{"compound": "Th-Ir-In compound ThIrIn", "space_group": "P-62m, No. 189", "method": "MACE-MPA-0 (machine-learned potential)", "remark": "without LO-TO splitting", "highest zone-center phonon frequency [cm-1]": 170}
{"compound": "BaCaTi2O6", "space_group": "P4/mmm", "system": "on the lattice of BaSrTi2O6", "method": "PBEsol", "remark": "without LO-TO splitting", "highest zone-center phonon frequency [cm-1]": 745}
{"compound": "ordered Si2.5Ge0.5C2", "space_group": "P3m1, No. 156", "method": "PBEsol", "remark": "without LO-TO splitting", "highest zone-center phonon frequency [cm-1]": 888}
{"compound": "lithium copper zirconium sulfide LiCuZrS3", "space_group": "Cmcm, No. 63", "method": "PET-OMat-S (machine-learned potential)", "remark": "without LO-TO splitting", "highest zone-center phonon frequency [cm-1]": 336}
{"compound": "ordered PbS0.5Se0.5", "space_group": "R-3m, No. 166", "system": "+1.5% biaxial strain parallel to (0001)", "method": "PBEsol", "remark": "without LO-TO splitting", "highest zone-center phonon frequency [cm-1]": 185}
{"compound": "ordered Ga0.5Al0.5As", "space_group": "P3m1, No. 156", "system": "+1% biaxial strain parallel to (0001)", "method": "GFN1-xTB (tight binding)", "remark": "without LO-TO splitting", "highest zone-center phonon frequency [cm-1]": 317}
{"compound": "C", "space_group": "Fd-3m, No. 227", "lab value": "highest zone-centre phonon 1332 cm⁻¹ (diamond, single crystal, Raman)", "method": "LDA", "remark": "without LO-TO splitting", "highest zone-center phonon frequency [cm-1]": 1332}
{"compound": "w-BN", "space_group": "P63mc", "system": "-2% biaxial strain in the (10-10) plane", "lab value": "unstrained BN (hexagonal, AA' stacking, P63/mmc): highest zone-centre phonon 1366 cm⁻¹ (Raman spectroscopy)", "method": "PBEsol", "remark": "without LO-TO splitting", "highest zone-center phonon frequency [cm-1]": 1147}
{"compound": "Pt5InPb", "space_group": "P4/mmm", "method": "PBE", "remark": "without LO-TO splitting", "highest zone-center phonon frequency [cm-1]": 171}
{"compound": "scheelite-type KTcO4", "system": "at a pressure of 3 GPa", "method": "MACE-MPA-0 (machine-learned potential)", "remark": "without LO-TO splitting", "highest zone-center phonon frequency [cm-1]": 920}
{"compound": "delafossite CuAlO2", "space_group": "R-3m, No. 166", "lab value": "highest zone-centre phonon 767 cm⁻¹ (delafossite, powder, Raman spectroscopy)", "method": "PET-OMat-S (machine-learned potential)", "remark": "without LO-TO splitting", "highest zone-center phonon frequency [cm-1]": 729}
{"compound": "InGaPAs", "space_group": "P3m1, No. 156", "system": "+2.4% biaxial strain parallel to (0001)", "method": "PET-OMAD-S (machine-learned potential)", "remark": "without LO-TO splitting", "highest zone-center phonon frequency [cm-1]": 305}
{"compound": "zinc-blende AlAs", "system": "-1.5% biaxial strain parallel to (001)", "lab value": "unstrained AlAs (zinc blende, F-43m): highest zone-centre phonon 363 cm⁻¹ (Raman)", "method": "PBE", "remark": "without LO-TO splitting", "highest zone-center phonon frequency [cm-1]": 354}
{"compound": "copper oxide CuO", "space_group": "P42/mmc, No. 131", "system": "+2% uniaxial deformation along [110], cell otherwise fixed", "lab value": "unstrained CuO (monoclinic tenorite, C2/c): highest zone-centre phonon 633.5 cm⁻¹ (powder, in situ Raman)", "method": "PBE", "remark": "without LO-TO splitting", "highest zone-center phonon frequency [cm-1]": 508}
{"compound": "Rh-Co compound RhCo3", "space_group": "Pmm2, No. 25", "method": "MACE-MPA-0 (machine-learned potential)", "remark": "without LO-TO splitting", "highest zone-center phonon frequency [cm-1]": 252}
{"compound": "scandium gallium aluminum nitride Sc2Ga2AlN5", "space_group": "R3m, No. 160", "method": "PET-OMAD-S+D3(BJ) (machine-learned potential)", "remark": "without LO-TO splitting", "highest zone-center phonon frequency [cm-1]": 726}